DFT results

Sn3S2Se4 in #8 ((001) biaxial strain, ε = +0.5%) was studied in DD-r2SCANH, where its calculated smallest direct gap equals 1.711 eV.
LiHfRhSi in #216 was studied in DD-r2SCANH, where its calculated smallest direct gap equals 2.532 eV.
2H-ScCuO2 in #194 (-1% [1-100] uniaxial strain) was studied in HLE17, where its calculated smallest direct gap equals 3.003 eV. When unstrained ScCuO2 (3-layer polytype, R-3m) is measured, the optical gap is 3.88 eV (powder, UV-vis absorption spectra).
Within HSE06, Ag2ScGaSe2Te2 in #5 is found to have a calculated smallest direct gap of 2.184 eV.
Within r2SCAN+rVV10, CaAl2O4 in #11 is found to have a calculated smallest direct gap of 5.789 eV.
Within HSE12, MgAl2Se4 in #111 is found to have a calculated smallest direct gap of 3.611 eV.
Within DD-RSH-CAM, InB3N4 in Cm is found to have a calculated smallest direct gap of 2.120 eV.
pyrite FeS2 in Pa-3 (at 15 GPa) was studied in PBEsol+U, where its calculated smallest direct gap equals 1.341 eV.
Within HSE06, CaSbAsO6 in #149 is found to have a calculated smallest direct gap of 5.337 eV and a reciprocal of the direction-averaged inverse hole effective mass of 3.756 m_e.
InScGe2O7 in #5 (lattice fixed to that of YScGe2O7) was studied in LDA, where its calculated smallest direct gap equals 2.671 eV.
Cu2ZnSiS4 in Pc (+2.4% biaxial strain in the (100) plane, other dimensions held) was studied in r2SCAN, where its calculated smallest direct gap equals 1.887 eV. Experiment gives unstrained Cu2ZnSiS4 (wurtz-stannite, Pmn21) a smallest direct gap of 3.32 eV (300 K).
Sr4Bi2O in #139 was studied in HSEsol, where its calculated smallest direct gap equals 1.536 eV.
Mg3ZnSeTe3 in #8 ((100) biaxial strain, ε = -1.5%) was studied in DSH, where its calculated smallest direct gap equals 3.122 eV.
SiGe3O8 in P2/m was studied in TPSSh, where its calculated smallest direct gap equals 3.684 eV.
Within r2SCAN+SOC, TlAsSe2 in #160 (lattice fixed to that of TlAsTe2) is found to have a calculated smallest direct gap of 0.982 eV.
RbNaAu4P2 in #82 was studied in evGW0@r2SCAN, where its calculated smallest direct gap equals 0.686 eV.
Within HSE06, Sr2TlIO6 in #146 is found to have a calculated smallest direct gap of 3.793 eV and a reciprocal of the direction-averaged inverse hole effective mass of 2.356 m_e.
Within B3PW91, SrHfIrAl in #216 is found to have a calculated smallest direct gap of 2.184 eV and a median optical transition energy of 3.282 eV.
Within HSE06, Cd2PbSe2S2 in #42 is found to have a calculated smallest direct gap of 1.351 eV.
Within DD-r2SCANH, alpha-MoTe2 is found to have a calculated smallest direct gap of 1.343 eV. In the lab, it shows a smallest direct gap of 1.06 eV (roughly, as the A exciton's energy, at an unstated temperature, by spectroscopic ellipsometry, on exfoliated multilayer flakes).
Within r2SCAN+D3(BJ), Ba2SrTl2AsP3 in #8 (remark: doubtful: the gap is so narrow that the bands may be crossed or inverted) is found to have a calculated smallest direct gap of 0.245 eV.
Within r2SCAN, CdSn4Se5 in #87 (remark: doubtful: the gap is so narrow that the bands may be crossed or inverted) is found to have a calculated smallest direct gap of 0.428 eV.
Lu2C3N6 in #155 was studied in HISS, where its calculated smallest direct gap equals 5.613 eV.
beta-NaFeO2-type MgSiN2 ((001) biaxial strain, ε = +1.6%) was studied in M06-SX, where its calculated smallest direct gap equals 6.067 eV. Experimentally, MgSiN2 (Pna21) has a smallest direct gap of 6.35 eV (film, optical transmittance).
Within HSE06, YSc2InN4 in #25 ((010) biaxial strain, ε = +1%) is found to have a calculated smallest direct gap of 1.773 eV.
Within MS1, Sr2PbSnO6 in #14 (P = 4 GPa) is found to have a calculated smallest direct gap of 1.652 eV.
Sr3Lu2O5Te in #123 was studied in r2SCAN, where its calculated smallest direct gap equals 2.893 eV.
wurtzite ZnTe in #186 was studied in GW (G₀W₀@r2SCAN), where its calculated smallest direct gap equals 2.525 eV. As measured, ZnTe (P63mc) has a band gap of 2.3 eV (nanostructure, micro-photoluminescence of single nanowires at room temperature).
Within r2SCAN, TiGeO4 in I-4m2 is found to have a calculated smallest direct gap of 3.073 eV.
BaCaSe2 in #166 (lattice fixed to that of BaCaTe2) was studied in r2SCANh, where its calculated smallest direct gap equals 3.274 eV.
TlVBr6 in C2/m was studied in r2SCAN, where its calculated smallest direct gap equals 0.587 eV.
Within AM05, B2CO in I-42d (at 2.5 GPa) is found to have a calculated smallest direct gap of 3.504 eV.